With r2SCAN meta-GGA, we obtain for Gd6AuBi2 in P-62m a shear modulus of 31 GPa and an E of 80 GPa. With r2SCAN meta-GGA, we obtain for ordered Zr$_{0.5}$Ti$_{0.5}$Zn in Fm$\bar{3}$m, no. 225 an E$_f$ of -0.3 eV per atom. With r2SCAN meta-GGA, we obtain for FeMn$_4$Sb$_5$ in P6$_3$/mmc, no. 194 an average volume per atom of 21 Å³/atom. Calculations on zavaritskite (bismuth oxide fluoride) with vdW-DF-cx yield an average volume per atom of 14 Å³/atom. In experiments on BiOF (P4/nmm), the volume is 14.66 Å³/atom (diffraction). Calculations on AgHgSI in Pmc21 with r2SCAN meta-GGA yield an average volume per atom of 30 Å³/atom. Experiment gives AgHgSI (Pmma) a volume of 29.06 Å³/atom (diffraction). With HSEsol, we obtain for AlCs$_2$H$_3$ in Cmcm, no. 63 a calculated direct gap E$_g$^dir of 1.30 eV, a density of 3.13 g/cm3 and an E$_{hull}$ (compound itself excluded from the hull) of 35 meV atom⁻¹. Calculations on Sm2(O2)3 in R-3c with HSE06 hybrid DFT (remark: 4f levels left out) yield a calculated bandgap energy of 5.6 eV. With r2SCAN meta-GGA, we obtain for AgBa$_3$ in P6$_3$/mmc, no. 194 an average volume per atom of 56 Å³/atom. With r2SCAN meta-GGA, we obtain for Ni$_2$ScSi$_3$ in I4/mmm, no. 139 an E$_f$ of -0.7 eV per atom. With r2SCANh, we obtain for P$_2$SeSi$_2$ in Imm2, no. 44 an E$_f$ of -0.3 eV per atom. With r2SCAN meta-GGA, we obtain for Li$_3$SbS$_4$ (lithium tetrathioantimonate) in P3$_1$21, no. 152 a magnetization M of 0.0 μB per atom. With r2SCAN+rVV10, we obtain for MgMn$_2$N$_2$ in C2/m, no. 12 a magnetization M of 0.0 μB per atom. With HSE06 hybrid DFT, we obtain for PdF4 in R-3 a calculated bandgap energy of 1.1 eV. With r2SCAN meta-GGA, we obtain for A15 Nb$_3$Si a shear modulus of 77 GPa and an E of 203 GPa. Calculations on LiRhTl$_2$ in Fm$\bar{3}$m, no. 225 with r2SCAN meta-GGA yield an E$_f$ of -0.1 eV per atom. Calculations on LiSbSr in P6$_3$/mmc, no. 194 with r2SCAN+rVV10 yield a magnetization M of 0.0 μB per atom. With DFT (PBE), we obtain for GaHSiSr in P3m1, no. 156 a density of 4.08 g/cm3, an E$_{hull}$ (compound itself excluded from the hull) of -11 meV atom⁻¹ and a cohesive energy of the solid of 3.18 eV per atom. Calculations on NaHoF$_4$ (sodium holmium tetrafluoride) in P4/mmm, no. 123 with r2SCAN+rVV10 yield a density of 5.79 g/cm3. Calculations on F$_8$GeSc$_2$ in Pm, no. 6 with r2SCAN+rVV10 yield a magnetization M of 0.0 μB per atom. Calculations on Li$_3$Mn$_2$NiP$_3$ in P4/nmm, no. 129 (double counting: fixed, kelvin: 600) with PBEsol+DMFT at 600 K with a fixed double counting, paramagnetic yield a paramagnetic DMFT band gap of 0.0 eV, a max. long-lived local moment m$_z$ (DMFT, PM phase) of 3.6 Bohr magnetons and a largest instantaneous local magnetic moment along one axis from DMFT of 3.72 Bohr magnetons. With r2SCAN+rVV10, we obtain for CrVO3 in R-3 an average volume per atom of 10 Å³/atom. Calculations on Cs$_2$F$_6$NaNi in C2/m, no. 12 with r2SCAN+U (remark: the magnetic order is undecided) yield a magnetization M of 0.2 μB per atom. Calculations on ordered K$_{1.5}$Na$_{0.5}$S in P$\bar{4}$m2, no. 115 with r2SCAN meta-GGA yield an average volume per atom of 31 Å³/atom. With a learned potential, on a structure that the potential relaxed and DFT didn't, we obtain for N$_4$Si$_2$SrZn in P$\bar{6}$2c, no. 190 a MLIP-relaxed volume (no DFT relaxation) of 13.22 Å³/atom, a MLFF formation energy E$_{form}$ of the MLFF-optimised structure without DFT re-optimisation of -1.133 eV per atom and a MLP-predicted formation energy with respect to competing phases for a structure relaxed by the MLP only, without DFT of 20 meV atom⁻¹.